GGA-PBEsol gives Ga2Si2S3O3 [P1] (remark: without LO-TO splitting) a highest Γ-point phonon frequency of 920 cm⁻¹. GGA-PBEsol gives B2NAs [No. 160] (on the lattice of B2NP) (remark: without LO-TO splitting) a highest Γ-point phonon frequency of 1139 cm⁻¹. GGA-PBEsol gives InKO2 [No. 194] (remark: without LO-TO splitting) a highest Γ-point phonon frequency of 495 cm⁻¹. SevenNet-0 (machine-learned potential) gives In2CdPd9 [No. 164] (remark: without LO-TO splitting) a highest Γ-point phonon frequency of 166 cm⁻¹. HSE06+D3 gives Mo2HfO8 [No. 164] (-1.2% biaxial strain in the (0001) plane) (remark: without LO-TO splitting) a highest Γ-point phonon frequency of 1065 cm⁻¹. HSE06 gives PbCd2ZnSe4 [Pm] (+2.4% biaxial strain in the (001) plane, other dimensions held) (remark: without LO-TO splitting) a highest Γ-point phonon frequency of 197 cm⁻¹. GGA-PBEsol gives PdSr [No. 166] (on the lattice of SrCu) (remark: without LO-TO splitting) a highest Γ-point phonon frequency of 274 cm⁻¹. r²SCAN gives defect stannite In2CdTe4 (remark: without LO-TO splitting) a highest Γ-point phonon frequency of 177 cm⁻¹. Experimentally, it has a highest zone-centre phonon of 169 cm⁻¹ (infrared reflectivity). PET-OMat-S (machine-learned potential) predicts that AuRu [No. 129] (remark: without LO-TO splitting) has a highest Γ-point phonon frequency of 250 cm⁻¹. r²SCAN predicts that Ag5Fe4 [No. 139] (on the lattice of Fe4Pt5) (remark: without LO-TO splitting) has a highest Γ-point phonon frequency of 302 cm⁻¹. r²SCAN gives Bi2MgBa2 [No. 36] (remark: without LO-TO splitting) a highest Γ-point phonon frequency of 214 cm⁻¹. PET-OMat-S+D3(BJ) (machine-learned potential) predicts that MgTe [No. 166] (-2% uniaxial strain along [11-20]) (remark: without LO-TO splitting) has a highest Γ-point phonon frequency of 265 cm⁻¹.